Simulation summary

Task: estimate the PET-MAD-S 1.6 (machine-learned potential) result for the sodium lanthanum yttrium selenide Na2LaYSe4 (space group P2/m).
Answer: heat of formation -2.0 eV/atom

Q: What does BEEF-vdW give for the cadmium tin sulfide Cd2SnS3 (space group P-3m1)?
A: The mean atomic volume is 23 Å³/atom.

Q: What does MACE-MPA-0 (machine-learned potential) give for Hf5In intermetallic (space group Cmmm)?
A: The Voigt–Reuss–Hill shear modulus is 46.02 GPa, the E_VRH is 121.2 GPa, the polycrystalline Poisson's ratio ν (Hill average) is 0.317, the longitudinal sound velocity vl (polycrystalline) is 3.685 km/s, the vt (polycrystal) is 1.908 km/s and the Debye temperature from elastic constants is 226.8 K.

Task: estimate the DFT (PBEsol) result for WIn2OF5 (space group I4mm) (at 3 GPa).
Answer: mean atomic volume 16 Å³/atom

Q: What does LDA+U give for ferberite (iron tungstate) (space group P2/c) (+2.25% biaxial strain in (001), no Poisson relaxation)?
A: The largest local magnetic moment (spin contribution) is 3.598 Bohr magnetons.
In experiments on unstrained FeWO4 (P2/c), the ordered moment is 4.75 μB (for Fe, 30 K, neutron powder diffraction).

Q: What does r2SCAN meta-GGA give for Rb4BeAsP (space group Cm)?
A: The effective mass of electrons is 0.30 m_0.

Task: estimate the r²SCANh result for copper fluorosilicate (space group P-31c).
Answer: magnetization M 0.1 μB per atom

Q: What does HSE06 hybrid DFT give for Al5As4Sb (space group R-3m) (remark: doubtful: it includes the strain energy of another functional's geometry)?
A: The heat of formation is -0.2 eV/atom.

Q: What does rVV10+U give for nickel molybdate (space group Cmcm) (up-up-down-down magnetic structure)?
A: The magnetization M is 0.0 μB per atom.

Task: estimate the PET-OMAD-S (machine-learned potential) result for Sn3Ge3Se5Te (space group P4mm).
Answer: mean atomic volume 25 Å³/atom

Task: estimate the r2SCAN meta-GGA result for the strontium palladium nickel silicide SrPdNiSi5 (space group Imm2).
Answer: heat of formation -0.2 eV/atom

Task: estimate the HSE06 hybrid DFT result for MnPd4Pt intermetallic (space group C2/m).
Answer: electronic DOS in a window of about ±0.4 eV centered on the Fermi energy 0.596 states/eV per atom, spin polarization around the Fermi energy -30.11 % and largest local magnetic moment (spin contribution) 4.479 Bohr magnetons

Q: What does r2SCAN meta-GGA give for the indium gallium aluminum antimonide In2GaAl2Sb5 (space group I-4m2)?
A: The c13 is 37.23 GPa, the c33 is 75.15 GPa, the c44 is 34.38 GPa, the polycrystalline Poisson's ratio ν (Hill average) is 0.267, the hardness (Vickers, empirical estimate) is 4.181 GPa and the longitudinal sound velocity vl (polycrystalline) is 4.147 km/s.

Task: estimate the r2SCAN meta-GGA result for lithium trisilicate (space group Pbcm) (under uniaxial strain of +1.6% in the [100] direction, other dimensions fixed).
Answer: strain energy Es 1.071 meV/atom and uniaxial stress (tension positive) 1.777 GPa

Q: What does HSE06 hybrid DFT give for AuCu3-type UPb3 (space group Pm-3m)?
A: The computed energy gap is 0.0 eV.
Experiment gives UPb3 (Pm-3m) a band gap of 0 eV (a metal, no gap).

Task: estimate the r2SCAN meta-GGA result for Sc3Hf2ZrRu3Ir3 (space group Imm2) (-1.5% equibiaxial strain in (010)).
Answer: a-axis lattice constant 4.500 Å, b-axis lattice constant 13.87 Å, c-axis length 6.353 Å, theoretical density 12.25 g cm⁻³, average nearest-neighbor distance 2.752 Å and min. Sc–1NN distance 2.748 Å

Task: estimate the r2SCAN meta-GGA result for RuInO4 (space group P21/c).
Answer: heat of formation -1.4 eV/atom

Task: estimate the PBEsol+DMFT result for Sc2Fe9Ga intermetallic (space group P4/mmm).
Answer: computed energy gap 0.0 eV

Q: What does DFT (PBEsol) give for Mg2CuAl (space group P63/mmc)?
A: The mean atomic volume is 17 Å³/atom.

Task: estimate the r2SCAN meta-GGA result for Heusler MnCo2Si (space group Fm-3m) (+2% biaxial strain in the (111) plane).
Answer: mean atomic volume 11 Å³/atom
In the lab, unstrained MnCo2Si (Fm-3m) shows a volume of 11.09 Å³/atom (diffraction).

Q: What does HSE06 hybrid DFT give for the aluminum indium nitride AlIn3N4 (space group Amm2)?
A: The a-axis lattice constant is 3.412 Å, the b-axis lattice constant is 8.481 Å, the c-axis length is 8.128 Å, the theoretical density is 6.036 g cm⁻³ and the average nearest-neighbor distance is 2.015 Å.

Task: estimate the PET-OMAD-S+D3(BJ) (machine-learned potential) result for Mg2CdS2Te (space group Cmc2_1) (+4.5% equibiaxial strain in (001)).
Answer: strain energy Es 22.83 meV/atom and average in-plane stress (tensile positive) 2.972 GPa

Q: What does r2SCAN meta-GGA give for Hf2V3Rh intermetallic (space group R-3m)?
A: The electronic DOS in a window of about ±0.2 eV centered on the Fermi energy is 0.547 states/eV per atom.

Q: What does rVV10 give for C14H10Br2 (space group P2_1/c) (under 0.5 GPa)?
A: The mean atomic volume is 11 Å³/atom.
In experiments on C14H10Br2 (P21/c) at ambient pressure, the volume is 11.83 Å³/atom (293 K, diffraction).

Q: What does r2SCAN meta-GGA give for chromium diarsenide (space group Pnnm) (up-up-down-down magnetic structure) (remark: doubtful: the gap is so narrow that the bands may be crossed or inverted)?
A: The computed energy gap is 0.1 eV.

Q: What does rVV10 give for Zr2S3Se (space group Fmm2)?
A: The incompressibility is 93 GPa.

Task: estimate the r2SCAN meta-GGA result for Nb6AlGa intermetallic (space group P-4m2).
Answer: mean atomic volume 17 Å³/atom

Q: What does rev-vdW-DF2 give for Zr2HfS2Se4 (space group P3m1)?
A: The median of the energy distribution of optical transitions is 2.461 eV.

Task: estimate the rev-vdW-DF2 result for NbBSe (space group R-3m).
Answer: electronic DOS in a window of about ±0.2 eV centered on the Fermi energy 0.243 states/eV per atom

Task: estimate the DFT (PBEsol) result for the lanthanum nickel oxide La4NiO8 (space group Cmmm) ([010]–[001] shear strain: +1.5%).
Answer: strain energy Es -3.758 meV/atom and tangential stress 1.087 GPa

Task: estimate the r²SCAN+rVV10 result for V2SSe3 (space group Pmn2_1) (lattice parameters set to Sn2SSe3 values).
Answer: average nearest-neighbor distance 2.424 Å and mean distance between the vanadium site and the 6 closest atoms 2.550 Å

Q: What does DFT (PBEsol) give for WGaP (space group C2) (remark: doubtful: it relaxed to a cell whose proportions differ from the given one's by over 8%)?
A: The mean atomic volume is 14 Å³/atom.